Simulation summary

Cu16SiB15NSe31 (space group P1) by r2SCANh => magnetic moment 0.00 μB per atom
MnCd4TeSe4 (space group I-4) by r2SCAN+rVV10 => density-of-states mass of the electrons 0.06 mₑ, density-of-states mass of the holes 1.15 mₑ, electrons' least distance to the next band, among the states near their edge 3.26 eV, electron mass in the lightest direction 0.10 mₑ, electron mass in the heaviest direction 0.10 mₑ, distance from the electrons' edge to the other spin's 0.22 eV
Fe8B2Sb (space group P422) by r2SCAN meta-GGA (remark: with most of the surface rearranged) => mean surface energy of the equilibrium shape 1.60 J/m², share of the equilibrium shape on its main form of face 39 %, flatness of the equilibrium shape 1, elongation of the equilibrium shape 1.08, sphericity of the equilibrium shape 0.96, formation energy of a 5 nm particle 0.190 eV per atom
Rh3Ni2La (space group P6/mmm) by r2SCAN meta-GGA => formation energy -0.36 eV per atom
Sr3ONF (space group Imm2) by r2SCAN meta-GGA => density 4.74 g/cm³, energy above competing phases 16 meV/atom, cohesive energy 4.67 eV/atom
ScSi (space group I4_1/amd) by r2SCAN meta-GGA => shear modulus 74 GPa, Young's modulus 179 GPa
Zn2Ga2S5 (space group C2) by HSE06 hybrid DFT => calculated band gap 3.37 eV
Hf5RbN6 (space group P-6m2) by r2SCAN meta-GGA => magnetic moment 0.00 μB per atom
TaHf2RbN4 (space group P-6m2) by r2SCAN+rVV10 => formation energy -1.54 eV per atom
diamond cubic Si (space group Fd-3m) by a search for surface states (r2SCAN) => calculated reach of empty surface states into the gap 0.46 eV, calculated reach of filled surface states into the gap 0.01 eV, calculated part of the gap that surface states fill 0.47 eV
AgBiOS (space group P4/nmm) by HSE06 hybrid DFT => calculated least direct gap 1.70 eV
SnCdRh (space group F-43m) by r2SCAN meta-GGA => density 8.91 g/cm³, energy above competing phases 71 meV/atom, cohesive energy 3.53 eV/atom, states at Fermi level 0.51 per eV per atom
TaZn2N3(010) surface (space group Cmc2_1) by r2SCAN meta-GGA => adsorption energy of whole CH4 in r2SCAN -0.63 eV
GaCoS3 (space group R3m) by r2SCAN+rVV10 => shear modulus 34 GPa, Young's modulus 85 GPa
Bi4Si3S12 (space group I-43d) by r2SCAN+rVV10 => volume 24.5 Å³ per atom
HfScAgSe4 (space group P4_122) by HSE06 hybrid DFT => magnetic moment 0.00 μB per atom
MnTcSi14N32 (space group P-1) by r2SCAN meta-GGA => formation energy -0.49 eV per atom
IrBiS3 (space group Pnma) by r2SCAN+rVV10 => shear modulus 42 GPa, Young's modulus 104 GPa
Sc5As4Se (space group Immm) by r2SCAN+rVV10 => shear modulus 65 GPa, Young's modulus 158 GPa
Ta3Ni5O12 (space group R3c) by r2SCAN meta-GGA => density 8.01 g/cm³, energy above competing phases 105 meV/atom, cohesive energy 6.12 eV/atom, states at Fermi level 0.51 per eV per atom
Zn4MgO5 (space group Pna2_1) by HSE06 hybrid DFT => formation energy -1.78 eV per atom
Se6S (space group C2) by r2SCAN meta-GGA => bulk modulus 13 GPa
Ba12SrO20 (space group I4/mmm) by r2SCAN meta-GGA => formation energy -2.31 eV per atom
Si13Se2 (space group P-4m2) by HSE06 hybrid DFT => calculated least direct gap 0.80 eV, calculated band gap with spin-orbit coupling 0.79 eV
PbRaS2 (space group P2_1/c) by HSE06 hybrid DFT => calculated band gap 2.45 eV
PbO (space group I4/mmm) by r2SCAN meta-GGA => formation energy -1.23 eV per atom; vs experimental value: PbO (litharge, P4/nmm): formation enthalpy -217.3 kJ/mol (298 K)
BiK3O (space group C2/m) by HSE06 hybrid DFT => calculated least direct gap 1.03 eV
Sn15RhMg7TlO40 (space group P1) by HSE06 hybrid DFT => magnetic moment 0.00 μB per atom
Hf3NbC4 (space group R-3m) by r2SCAN meta-GGA => magnetic moment 0.00 μB per atom
Zn11SnTe8Se4 (space group P1) by r2SCAN meta-GGA => formation energy -0.58 eV per atom
HgBaSe2 (space group Cmc2_1) by r2SCAN+rVV10 => calculated band gap 1.22 eV; vs experimental value: HgBaSe2 (Pmc21): band gap 1.56 eV (optical diffuse reflectance spectroscopy)
WTl2O4(01-11) surface (space group P-3m1) by r2SCAN meta-GGA (remark: perhaps lowered by a distortion) => surface energy 0.13 J/m²